When tetragonal MoO2 (+1.5% biaxial strain parallel to (110)) is calculated with DFT-PBEsol, the computed band gap is 0.0 eV.
We ran DFT (LDA) on Si in C2/m (remark: doubtful: the gap is so narrow that the bands may be crossed or inverted) and found that its computed band gap is 0.1 eV. Measurements on Si (diamond structure, Fd-3m) find a band gap of 1.12 eV.
When Te2O2SeS in Pm is calculated with HSE06+D3, the computed band gap is 2.3 eV.
When YCoZn4 in F-43m is calculated with DFT (LDA), the computed band gap is 0.3 eV.
We ran DFT-r2SCAN on S in P3_121 and found that its computed band gap is 2.5 eV. In the lab, S (orthorhombic, Fddd) shows a band gap of 2.6 eV.
When Mg3Zn3Se5Te in P3m1 (cell parameters taken from Cd3Zn3Se5Te) is calculated with SCAN0, the computed band gap is 2.6 eV.
We ran DFT-HSE06 on RbZnBi in P4/nmm (cell parameters taken from KZnBi) and found that its computed band gap is 0.0 eV.
We ran PBEsol+DMFT on Co8PtIr in P3m1 and found that its computed band gap is 0.0 eV.
We ran DFT-HSE06 on LiBiOSe in P4/nmm and found that its computed band gap is 2.0 eV.
We ran HSE06@PBE on Ca3SnHf2O9 in P4/mmm (under 1.5 GPa pressure) and found that its computed band gap is 4.9 eV.
We ran DFT-HSE06 on LuZnF5 in C2/c and found that its computed band gap is 7.4 eV.
We ran HSEsol on MnAu8Cu2 in C2/m (-1.5% biaxial strain parallel to (100)) and found that its computed band gap is 0.0 eV.
We ran DFT-r2SCAN on Ru3CuZn4 in Cmcm and found that its computed band gap is 0.0 eV.
We ran HISS on Y3CuSe6 in P-1 (+2% [001] uniaxial strain) (remark: doubtful) and found that its computed band gap is 0.4 eV.
We ran HSE06+D3 on C6H6In2F2O4 in P-1 (under 1 GPa pressure) and found that its computed band gap is 4.4 eV.
When CaAl2S4 in I422 is calculated with evGW0@r²SCAN, the computed band gap is 5.8 eV. As measured, CaAl2S4 (Fddd) has a band gap of 4.83 eV (single crystal, 13 K, optical absorption).